Li4HF3 (Pm-3m) by r2SCAN => calculated smallest direct gap 8.076 eV
Pb3CdSe2Te2 (R-3m) by B3PW91 => calculated smallest direct gap 1.594 eV
ordered Ag2ZnSi0.5Ge0.5Se2Te2 (C2) by HSE06 => calculated smallest direct gap 1.374 eV, hole mass (harmonic mean over directions) 0.280 m_e
C8H10Sb2 (P21/c) by LDA (remark: doubtful: the gap is so narrow that the bands may be crossed or inverted) => calculated smallest direct gap 0.164 eV
ordered NaTaSe1.5S0.5 (P3m1), -1% biaxial strain in the (0001) plane by B1WC => calculated smallest direct gap 2.006 eV
GeI2 (germanium diiodide) (P63mc), on the lattice of GeAt2 by MS2 => calculated smallest direct gap 2.302 eV; vs observed: unstrained GeI2 (P-3m1): band gap 2.59 eV (optical measurement)
ramsdellite titanium dioxide (Pnma), +2.4% uniaxial strain along [001] by LDA => calculated smallest direct gap 2.568 eV; vs observed: unstrained TiO2 (anatase, I41/amd): smallest direct gap 3.5 eV
CaRhO6Br (P312), -2.4% biaxial strain in the (0001) plane by HSE06 => calculated smallest direct gap 2.988 eV, energy relative to the unstrained cell 17.68 meV/atom, mean in-plane stress, positive in tension -9.397 GPa
B5AlN4P2 (R3), +1% biaxial strain in the (0001) plane by PBE0 => calculated smallest direct gap 4.220 eV
C7H7FN2S (P-1), at 2 GPa by HSEsol => calculated smallest direct gap 4.297 eV, hole mass (harmonic mean over directions) 2.733 m_e
AuSbS2 (Pnma), at 3 GPa by optB88-vdW => calculated smallest direct gap 0.854 eV
MoSe2 (molybdenum diselenide) (P-6m2), at 1 GPa by r²SCAN+D3(BJ) => calculated smallest direct gap 1.592 eV; vs observed: MoSe2 (P63/mmc) at ambient pressure: smallest direct gap 1.57 eV (300 K, A exciton transition energy, exciton binding not added)